- TlPbCl₃ (thallium lead trichloride) (space group Pnma), constrained to the TlPbBr₃ lattice: hybrid DFT (HSE06) (remark: doubtful: a control may not isolate what it is meant to, or may not be quite as described) calculated band gap 4.11 eV
- InPbTeF (space group P4/nmm): WC calculated band gap 0.00 eV
- ScCsSe₂ (space group R3̄m): hybrid DFT (HSE06) calculated band gap 2.22 eV
- NbNi2Al (space group P4/mmm): HSE12s calculated band gap 0.00 eV [experiment: NbNi2Al (Heusler, Fm-3m): band gap = 0 eV (a metal, no gap)]
- CrSeBr (chromium selenide bromide) (space group C2/m), 120° spiral spin structure: r2SCAN+rVV10 calculated band gap 1.51 eV
- chalcopyrite cadmium germanium diarsenide: hybrid DFT (HSE06) calculated band gap 0.52 eV [experiment: band gap = 0.57 eV]
- Kr (space group Fm-3m), at 4 GPa: mTASK calculated band gap 12.82 eV [experiment: Kr (solid, Fm-3m) at ambient pressure: band gap = 11.7 eV (from Wannier series limit, n=2 and 3 lines, optical exciton series)]
- PbNb₆S₁₆ (space group Amm2), 4 GPa: SCAN+rVV10 calculated band gap 0.00 eV
- ordered RuSi₀.₅Ge₀.₅ (space group P2₁): hybrid DFT (HSE06) calculated band gap 0.65 eV [experiment: RuSi0.5Ge0.5 (alloy, P213): band gap = 0.2 eV (electrical transport)]
- Pt₃Cu₄ (space group R3m), -1% isotropic strain within the (0001) plane: DFT (PBEsol) calculated band gap 0.00 eV
- CuAg3Au3In3 (space group P3m1): DFT (PBEsol) calculated band gap 0.00 eV
- Ba₃Cd₂P₄ (space group C2/m): optB88-vdW calculated band gap 0.00 eV
- Nb5Ru (space group P4/mmm), +2% biaxial strain in the (001) plane: hybrid DFT (HSE06) calculated band gap 0.00 eV
- columbite-type tin(IV) oxide, +2.4% [001] uniaxial strain, lateral dimensions fixed: DFT (PBEsol) calculated band gap 0.89 eV [experiment: SnO2 (Pbcn): band gap = 3.74 eV (film, optical transmission)]
- LaLuS₃ (space group Pnma): SCAN+rVV10 calculated band gap 2.68 eV
- TiMoS₂Te₂ (space group P6̄m2): SOGGA calculated band gap 0.00 eV
- CuSn₂Zn₃O₆ (space group P4mm): rev-vdW-DF2 calculated band gap 0.00 eV
- orthorhombic-I hafnium(IV) oxide (space group Pbca), +2% [100] uniaxial strain, lateral dimensions fixed: hybrid DFT (HSE06) calculated band gap 5.86 eV [experiment: unstrained HfO2 (monoclinic, P21/c): band gap = 5.7 eV]
- PdAgZnCd (space group F4̄3m): DFT (PBEsol) calculated band gap 0.00 eV
- FeRhNi₄ (space group Amm2), +2% isotropic strain within the (001) plane: BEEF-vdW calculated band gap 0.00 eV
- Sr₂GeF₈ (space group C2/m): M08-HX calculated band gap 10.86 eV
- RbNaPb2P2 (space group P3m1): PBEsol+SOC calculated band gap 0.35 eV
- InGa3SbAs3 (space group P3m1): M06 calculated band gap 0.65 eV
- RuMo₄Ni (space group P3m1), 5 GPa: SOGGA calculated band gap 0.00 eV